First-principles data

Q: What does DFT-PBEsol give for ordered Mg₀.₃₇₅Zn₀.₆₂₅O (P3m1, #156)?
A: The hole mass (harmonic mean over directions) is 0.772 m_e.

Q: What does DFT-PBE give for PtP2SnSe6 (C2) (+1% uniaxial strain along [001])?
A: The hole mass (harmonic mean over directions) is 2.102 m_e.

Q: What does optB86b-vdW give for La₂ScAlO₆ (P4/mmm, #123) (at 4.5 GPa)?
A: The hole mass (harmonic mean over directions) is 0.756 m_e.

Task: estimate the DFT-r2SCAN result for fresnoite (Ba₂TiSi₂O₈) ((001) biaxial strain, ε = +3%).
Answer: hole mass (harmonic mean over directions) 2.637 m_e, energy relative to the unstrained cell 18.27 meV/atom and mean in-plane stress, positive in tension 6.773 GPa

Task: estimate the DFT-PBEsol result for ordered Cd₀.₂₅Zn₀.₇₅S₀.₅Te₀.₅ (Cmm2, #35) (+1% [001] uniaxial strain).
Answer: hole mass (harmonic mean over directions) 0.212 m_e, energy relative to the unstrained cell 0.255 meV/atom and uniaxial stress, positive in tension 0.474 GPa

Q: What does DFT-PBEsol give for spinel MgRh2O4 (Fd-3m) (-1% biaxial strain in the (111) plane)?
A: The hole mass (harmonic mean over directions) is 2.971 m_e, the energy relative to the unstrained cell is 1.908 meV/atom and the mean in-plane stress, positive in tension is -2.555 GPa.

Task: estimate the DFT-PBE result for ordered In₀.₇₅Ga₀.₂₅P (Cm, #8) ((100) biaxial strain, ε = -0.5%).
Answer: hole mass (harmonic mean over directions) 0.145 m_e, energy relative to the unstrained cell 0.580 meV/atom and mean in-plane stress, positive in tension -0.703 GPa

Task: estimate the DFT-r2SCAN result for Na2GeO3 (Cmc21) (-3% biaxial strain in the (001) plane) (remark: doubtful).
Answer: hole mass (harmonic mean over directions) 3.595 m_e

Q: What does DFT-PBE give for SnSi4C5 (P3m1)?
A: The hole mass (harmonic mean over directions) is 0.603 m_e.

Task: estimate the mBJ result for NiZrO₃ (R3c, #161) (remark: doubtful).
Answer: hole mass (harmonic mean over directions) 5.629 m_e

Q: What does DFT-PBEsol give for LaCu₂AlO₄ (C2/m, #12) (remark: doubtful)?
A: The hole mass (harmonic mean over directions) is 3.174 m_e.

Task: estimate the DFT-PBEsol result for CuAu-I Al₀.₅In₀.₅As (ε_biax = +2.4% in the (001) plane, all other strains zero).
Answer: hole mass (harmonic mean over directions) 0.075 m_e, energy relative to the unstrained cell 12.33 meV/atom and mean in-plane stress, positive in tension 3.095 GPa

Q: What does DFT (LDA) give for ordered Sn₀.₅Ge₀.₅Se₀.₅Te₀.₅ (Pm, #6) (remark: doubtful: the gap is so narrow that the bands may be inverted)?
A: The hole mass (harmonic mean over directions) is 0.263 m_e.

Task: estimate the DFT-PBE result for Ga₂Al₅As₇ (C2, #5) ((100) biaxial strain, ε = +1.5%).
Answer: hole mass (harmonic mean over directions) 0.182 m_e

Q: What does revTPSS give for SnGeO4 (Pnc2) (+1.5% biaxial strain in the (001) plane) (remark: doubtful)?
A: The hole mass (harmonic mean over directions) is 1.841 m_e.

Q: What does DFT-PBE give for KScSn2O6 (P4/mmm)?
A: The hole mass (harmonic mean over directions) is 1.526 m_e.

Task: estimate the WC result for silver plumbite (Ag₂PbO₂) (C2/c, #15) (-1% [100] uniaxial strain) (remark: doubtful).
Answer: hole mass (harmonic mean over directions) 1.025 m_e

Task: estimate the WC result for Pb₂HfGeN₄ (Cm, #8) (+3% [100] uniaxial strain).
Answer: hole mass (harmonic mean over directions) 0.853 m_e

Q: What does PBEsol+D3(BJ) give for cuprite cuprous oxide?
A: The hole mass (harmonic mean over directions) is 0.307 m_e.
Experiment gives it a hole mass of 0.58 m_e (cuprite).

Q: What does RPBE give for CdHgBeTe₃ (P3m1, #156) (+1.5% [11̄00] uniaxial strain)?
A: The hole mass (harmonic mean over directions) is 0.159 m_e.

Q: What does DFT (LDA) give for ordered GeS₀.₂₅Se₀.₇₅ (Pm, #6) ((001) biaxial strain, ε = +1%)?
A: The hole mass (harmonic mean over directions) is 0.482 m_e, the energy relative to the unstrained cell is 1.439 meV/atom and the mean in-plane stress, positive in tension is 1.065 GPa.

Task: estimate the DFT-PBE result for Ge3Si3N8 (P-6) (+0.75% biaxial strain in the (0001) plane) (remark: doubtful).
Answer: hole mass (harmonic mean over directions) 3.134 m_e

Task: estimate the DFT (LDA) result for MgSe (P63mc) (+3.6% shear strain between [11-20] and [1-100]).
Answer: hole mass (harmonic mean over directions) 0.702 m_e

Task: estimate the DFT-PBEsol result for Ti₂ZrSnO₈ (I4̄, #82) (-2.4% [001] uniaxial strain) (remark: doubtful).
Answer: hole mass (harmonic mean over directions) 2.589 m_e

Q: What does DFT-PBEsol give for ordered Mg₀.₂Zn₀.₈S₀.₈Se₀.₂ (R3m, #160)?
A: The hole mass (harmonic mean over directions) is 0.418 m_e.

Q: What does DFT (LDA) give for ordered CsPbCl₁.₅Br₁.₅ (Cm, #8)?
A: The hole mass (harmonic mean over directions) is 0.189 m_e.

Q: What does DFT-PBEsol give for B₃PAsSb (P3m1, #156)?
A: The hole mass (harmonic mean over directions) is 0.268 m_e, the shear modulus (Hill average) is 114.3 GPa, the Young's modulus (Hill average) is 266.4 GPa, the elastic constant C11 is 292.4 GPa and the elastic constant C12 is 55.69 GPa.

Q: What does DFT-PBE give for ScGaSi₂O₇ (C2, #5)?
A: The hole mass (harmonic mean over directions) is 2.198 m_e.

Q: What does DFT-PBE give for ordered Y₃Sc₀.₅In₀.₅N₄ (P2/m, #10)?
A: The hole mass (harmonic mean over directions) is 0.442 m_e.

Q: What does DFT-r2SCAN give for cubic potassium hexachlorotellurate (at 1 GPa)?
A: The hole mass (harmonic mean over directions) is 1.613 m_e.

Q: What does DFT-PBE give for LaScSe3 (P3m1) (remark: doubtful)?
A: The hole mass (harmonic mean over directions) is 0.521 m_e.

Q: What does DFT (LDA) give for NaAgCl₂ (P3̄m1, #164) ((0001) biaxial strain, ε = -1.5%) (remark: doubtful)?
A: The hole mass (harmonic mean over directions) is 1.227 m_e.